Simulation summary

[PBEsol+D3(BJ)] RbZn4As3 (P4/mmm), +0.8% uniaxial strain along [110]: volume per atom = 20.6 Å³/atom [lab value: unstrained RbZn4As3 (P4/mmm): volume 22.52 Å³/atom (200 K, diffraction)]
[PET-OMAD-S (machine-learned potential)] SiGe3O8 (C2), -2% axial strain in the [010] direction: volume per atom = 14.5 Å³/atom
[MACE-MPA-0 (machine-learned potential)] Sn2CdZnO6 (R3): volume per atom = 12.7 Å³/atom
[DFT-PBEsol] MgSc2O4 (R3m): volume per atom = 12.1 Å³/atom
[SevenNet-0 (machine-learned potential)] HfGe2SiO8 (Pmmm), +0.5% axial strain in the [001] direction: volume per atom = 10.1 Å³/atom
[MACE-MPA-0 (machine-learned potential)] B4PN3 (P-43m): volume per atom = 7.6 Å³/atom
[revPBE] AlGaSb2 (P3m1): volume per atom = 31.1 Å³/atom
[PET-OMat-S (machine-learned potential)] Au7Fe (I4/mmm), +1% axial strain in the [110] direction: volume per atom = 17.4 Å³/atom
[r2SCAN+D3(BJ)] Au2CuGe3 (P-3m1), +1.5% biaxial strain in the (0001) plane: volume per atom = 18.1 Å³/atom
[MACE-MPA-0 (machine-learned potential)] SnPbO3 (C2/m): volume per atom = 15.1 Å³/atom [lab value: SnPbO3 (Fd-3m): volume 15.39 Å³/atom (diffraction)]
[DFT-PBE] SnSiO4 (Cmmm), +0.5% axial strain in the [100] direction: volume per atom = 10.3 Å³/atom
[rigid-ion Morse (force field)] TiZrBa2O6 (P4mm): volume per atom = 13.9 Å³/atom
[DFT-PBEsol] Ta3ZrSi4 (Pmm2): volume per atom = 16.1 Å³/atom
[DFT-PBE] cubic SrVO3 (Pm-3m), spins alternating (001) planes: volume per atom = 11.5 Å³/atom [lab value: SrVO3 (Pm-3m): volume 11.32 Å³/atom (diffraction)]
[DFT-PBE] ScIn2GaN4 (P3m1), at 10 GPa: volume per atom = 13.7 Å³/atom
[PET-OMAD-S (machine-learned potential)] NiPd2PtGe4 (Pm), -3% (001) biaxial strain: volume per atom = 14.9 Å³/atom